Simulation summary

G0W0 from r2SCAN gives defect chalcopyrite mercury gallium telluride [I-4] (start: r²SCAN) a min. Eg^dir (G0W0, r2SCAN start) of 1.70 eV and a ΔEg (direct minus fundamental, G0W0 from r²SCAN) of 0.00 eV.
RPBE gives YBeScO4 [Pnma] (compare: mixture) a RPBE equilibrium volume of 12.14 Å³/atom and a formation energy computed using the RPBE functional of -3.143 eV atom⁻¹.
r2SCAN gives Nb3Zr2Si4 [Pnma] a net magnetization of 0.00 μB/atom.
r2SCAN+U gives lithium cobalt silicate (Li2CoSiO4) [P1] an E_f of -2.43 eV atom⁻¹.
r2SCAN gives Au7K2Rb [Cmmm] a net magnetization of 0.00 μB/atom.
r2SCAN+rVV10 gives LiV3O4 [I4/mmm] a max. atomic moment of 1.85 Bohr magnetons and a magnetisation μ0M of 0.00 T.
r2SCAN+U+rVV10 gives CrNi2O5 [I41/amd] a max. atomic moment of 1.61 Bohr magnetons, a magnetisation μ0M of 0.00 T and a ferromagnetic stabilization energy relative to the lowest competing magnetic order of -41 meV per magnetic atom.
r2SCAN gives Rh12Fe3Ce [P4/mmm] an E_f of -0.21 eV atom⁻¹.
r2SCAN gives ReLa2O6 [P21/c] (remark: the magnetic order is undecided) a max. atomic moment of 0.39 Bohr magnetons, a magnetisation μ0M of 0.09 T and a ferromagnetic stabilization energy relative to the lowest competing magnetic order of 0.0 meV per magnetic atom.
the learned potential PET-OMATPES, at its own relaxed structure and not DFT's predicts that CuRuCe [P4/nmm] has a volume after relaxation with a machine learning potential of 17.85 Å³/atom, a MLIP formation energy (MLIP-relaxed structures) of -0.248 eV atom⁻¹ and a ΔE_MLIP vs. competing phases (all phases MLIP-relaxed) of 48 meV/atom.
PBE predicts that vacancy-ordered double perovskite cesium hexachlorotellurate [Fm-3m] has a crystal density of 3.15 g/cm3, a decomposition energy ΔEd (compound minus competing phases) of -107 meV/atom and a cohesion energy of 2.75 eV atom⁻¹. Experiment gives it a density of 3.51 g/cm³ (cubic).
r2SCAN predicts that CuPt2Mn [P4/mmm] has an average volume per atom of 14.1 Å³/atom.
r2SCAN predicts that Be8Os3B6 [Cm] has a net magnetization of 0.00 μB/atom.
r2SCAN+rVV10 gives PbTl2F6 [P-3m1] a crystal density of 8.05 g/cm3 and a cohesion energy of 3.59 eV atom⁻¹.
r2SCAN+rVV10 gives AgBe2InTe4 [I-4] a crystal density of 5.72 g/cm3, a decomposition energy ΔEd (compound minus competing phases) of 22 meV/atom and a cohesion energy of 3.32 eV atom⁻¹.
r2SCAN gives Co6Mn3Ge2As [P-3m1] a crystal density of 8.84 g/cm3, a decomposition energy ΔEd (compound minus competing phases) of 12 meV/atom, a cohesion energy of 4.31 eV atom⁻¹ and a total density of states (TDOS) at EF of 0.25 per eV per atom.
r2SCAN+U gives tapiolite-(Mn) (manganese tantalate) a max. atomic moment of 4.20 Bohr magnetons, a magnetisation μ0M of 0.00 T and a ferromagnetic stabilization energy relative to the lowest competing magnetic order of -4.6 meV per magnetic atom.
r2SCAN gives copper oxysulfate (Cu2O(SO4)) [Fddd] an average volume per atom of 11.1 Å³/atom. Experiment gives Cu2O(SO4) (C2/m) a volume of 11.94 Å³/atom (diffraction).
PBE predicts that HfTiMo4 [F-43m] has a crystal density of 9.61 g/cm3, a cohesion energy of 6.23 eV atom⁻¹ and a total density of states (TDOS) at EF of 0.54 per eV per atom.
r2SCAN+rVV10 gives Sn2Ti3O8 [R-3m] a G of 29 GPa and a Young modulus of 71 GPa.
PBE gives rubidium hexafluorobismuthate (RbBiF6) [R-3] an average volume per atom of 19.2 Å³/atom. Measurements on it find a volume of 16.93 Å³/atom (diffraction).
r2SCAN predicts that VSr3HO4 [Pmmm] has an E_f of -2.60 eV atom⁻¹.
r2SCAN predicts that GaNi6Si2 [P-62m] has an E_f of -0.42 eV atom⁻¹.
r2SCAN+rVV10 predicts that HgTeI [P21/c] has a net magnetization of 0.00 μB/atom.
r2SCAN gives Cr3Ti2ZrGe3 [Amm2] a max. atomic moment of 2.55 Bohr magnetons, a magnetisation μ0M of 0.46 T, an abs(P(EF)) of 5 % and a ferromagnetic stabilization energy relative to the lowest competing magnetic order of 128 meV per magnetic atom.
HSE06 predicts that Y2Lu4O9 [C2/m] has a calculated direct band gap of 5.70 eV.
r2SCAN predicts that Rh2Er6CaPo2 [Imm2] has a crystal density of 9.19 g/cm3, a decomposition energy ΔEd (compound minus competing phases) of 77 meV/atom and a total density of states (TDOS) at EF of 0.61 per eV per atom.
PBE predicts that NaHCl2 [R-3m] has a G of 4.2 GPa and a Young modulus of 12 GPa.
r2SCAN gives Cu5O10P2 [P-1] a transport spin polarization for the optimal current direction of 0.0 %, a maximum altermagnetic splitting ΔE_max of 0.00 eV and an average altermagnetic (AM) splitting of opposite-spin bands of 0.000 eV.
r2SCAN predicts that V2RhO5F [Pmn21] (remark: the magnetic order is undecided) has a max. atomic moment of 0.81 Bohr magnetons, a magnetisation μ0M of 0.25 T, an abs(P(EF)) of 100 % and a ferromagnetic stabilization energy relative to the lowest competing magnetic order of 3.5 meV per magnetic atom.
r2SCAN gives AlInSi2O6 [Fmm2] a net magnetization of 0.00 μB/atom.
r2SCAN predicts that La2CuO4 [P6/mmm] has an average volume per atom of 16.2 Å³/atom. Measurements on La2CuO4 (Cmce) find a volume of 13.63 Å³/atom (diffraction).